Computed values

α-cristobalite SiO$_2$, (100)-oriented surface, 7.6 Å slab by LDA -> electron affinity 2.12 eV [experiment: SiO2 (amorphous): electron affinity = 0.9 eV (298 K)]
GeSi$_3$ (space group P2/m), (100)-oriented surface, film thickness: 19.2 Å, termination: H by HSE06@PBE -> electron affinity 3.62 eV
portlandite (CaH$_2$O$_2$), 2D form, 3-layer stack by HSE06@PBE -> electron affinity 0.85 eV
ZrSSe (space group P3m1), 2D form, 4-layer stack by LDA (remark: doubtful) -> electron affinity 5.51 eV
alpha-HfNBr, 2D form, number of layers: 1 by PBE+D3(BJ) -> electron affinity 3.96 eV
PbS, slab model of the (001) surface, approx. thickness 12 Å, Cd instead of the outermost Pb by rVV10 -> electron affinity 4.91 eV
HfCaRb$_2$Se$_4$ (space group C2/m), (010)-oriented surface, 10.1 Å slab by PBEsol -> electron affinity 3.70 eV
Rb2SiF6 (space group Fm-3m), (110) surface, 9.2 Å film by PBE -> electron affinity 1.63 eV
gamma-InSe, 2D form, 2-layer stack by r2SCAN -> electron affinity 4.42 eV [experiment: InSe (layered, R3m): electron affinity = 4.45 eV (few layers)]
Sb2SSeTe (space group R3m), 2D sheet, 2-layer by HSE06@PBE (remark: doubtful) -> electron affinity 3.84 eV
Bi$_2$Sb$_2$Se$_3$STe$_2$ (space group Pm), 2D form, 2-layer stack by PBE+D3(BJ) (remark: doubtful) -> electron affinity 4.63 eV
GaInPAs (space group P3m1), (11$\bar{2}$0)-oriented surface, 8.3 Å slab by PBE -> electron affinity 3.89 eV
ZrHfSe$_4$ (space group P2$_1$/m), (010)-oriented surface, 4.0 Å slab by r2SCAN -> electron affinity 4.39 eV
YKS$_2$ (space group R$\bar{3}$m), (11$\bar{2}$0)-oriented surface, 10.1 Å slab by PBEsol -> electron affinity 2.50 eV
ZrHfO$_4$ (space group Cmmm), (010)-oriented surface, 13.8 Å slab by PBEsol -> electron affinity 3.88 eV
Ge$_2$STe (space group Cm), (010)-oriented surface, 6.0 Å slab by LDA -> electron affinity 4.36 eV
CsAuBr3 perovskite(100) surface (space group No. 139), 4.0 Å slab by PBE -> electron affinity 5.12 eV
PtSnS$_2$Se$_2$ (space group C2/m), 2D form, 2-layer stack by PBE -> electron affinity 4.95 eV
NaCl-type LiI, (110)-oriented surface, 8.5 Å slab by r2SCAN -> electron affinity 1.80 eV [experiment: LiI (Fm-3m): electron affinity = 1.4 eV]
Ge$_2$N$_2$O (space group Cmc2$_1$), (010)-oriented surface, 11.6 Å slab by PBEsol -> electron affinity 4.90 eV
CSi3 (space group P3m1), (11-20) surface, 6.8 Å film by PBE -> electron affinity 4.50 eV
AlAs, slab model of the (110) surface, approx. thickness 14 Å, P instead of the outermost As by PBEsol -> electron affinity 4.69 eV
Cd$_2$SrSb$_2$ (space group P$\bar{3}$m1), (11$\bar{2}$0)-oriented surface, 7.1 Å slab by r2SCAN -> electron affinity 3.39 eV
zinc-blende InN, (110)-oriented surface, 16.1 Å slab by TPSS -> electron affinity 4.77 eV [experiment: InN (P63mc): electron affinity = 5.8 eV (approximate)]